Simulation summary

Calculations on ZnCuK₂Sb₂ (space group #187) with r²SCAN+rVV10 yield a volume of 29.7 A^3/atom. With DFT-PBE, we obtain for CaTeO₃ (space group #186) a density of 3.63 g cm⁻³, an energy relative to the most stable decomposition products of 43 meV/atom and an E_coh of 4.65 eV per atom. Calculations on U₃Lu₂O₁₀ (space group #12) with DFT (r2SCAN) yield a volume of 12.6 A^3/atom. With hybrid DFT (HSE06), we obtain for elpasolite YbNaRb₂F₆ a calculated direct band gap of 6.77 eV and a density of 4.56 g cm⁻³. Calculations on szomolnokite (FeSO4·H2O) (space group C2/c) with DFT-PBEsol yield a net magnetization of 0.00 μB/atom. Calculations on Ca3SnS4 (space group Pmn21) with DFT (r2SCAN) yield a density of 3.21 g cm⁻³, an energy relative to the most stable decomposition products of 33 meV/atom and an E_coh of 4.60 eV per atom. Calculations on PbPd₂Mg (space group #225) with DFT (r2SCAN) yield a net magnetization of 0.00 μB/atom. With r²SCAN+U, we obtain for NiNaO₂ (space group #122) a volume of 12.7 A^3/atom. As measured, NiNaO2 (C2/m) has a volume of 9.98 Å³/atom (diffraction). With DFT (r2SCAN), we obtain for NbRbTeO₆ (space group #74) a net magnetization of 0.00 μB/atom. With r²SCAN+U, we obtain for MoFeF₆ (space group #74) a spin polarisation of the current along its most favourable direction of 0.0 %, a maximal altermagnetic spin-splitting energy of 0.00 eV, an avg. altermagnetic splitting ΔE_avg of 0.000 eV and an energy of the lowest non-altermagnetic order relative to the lowest altermagnetic order of -3.1 meV per magnetic atom. Calculations on LiBaI2Br (space group Cmcm) with DFT (r2SCAN) yield a density of 4.31 g cm⁻³ and an E_coh of 3.39 eV per atom. With DFT-PBE, we obtain for Heusler GaNbRu₂ (space group #225) a calculated band gap of 0.00 eV.